Calculated properties

Compound & Symmetry & Functional & Remark & Highest zone-center phonon [cm-1] & experiment \\
\hline
BaCu2O3 & Cmmm & r²SCAN & without LO-TO splitting & 593 & - \\
Sc$_{4}$Rh$_{7}$Ge$_{6}$ & Im-3m, #229 & r²SCAN & without LO-TO splitting & 276 & - \\
Ge(SeO$_{3}$)$_{2}$ & Pa-3, #205 & r²SCAN & without LO-TO splitting & 873 & - \\
C$_{4}$H$_{4}$AgF$_{4}$N$_{2}$NbO & Cmce, #64 & r2SCAN+rVV10 & without LO-TO splitting & 3236 & - \\
Sb$_{2}$Se$_{3}$ & C2/m, #12 & r2SCAN+rVV10 & without LO-TO splitting & 209 & Sb2Se3 (orthorhombic Pbnm, Pnma): highest zone-centre phonon = 213.3 cm⁻¹ (single crystal, Raman spectroscopy) \\
Ca4Ti4O11 & P1 & r2SCAN+U & without LO-TO splitting & 782 & - \\
TiMnPtAl & F-43m, #216 & r²SCAN & without LO-TO splitting & 327 & - \\
CaCuIn$_{2}$ & Cmcm, #63 & r²SCAN & without LO-TO splitting & 187 & - \\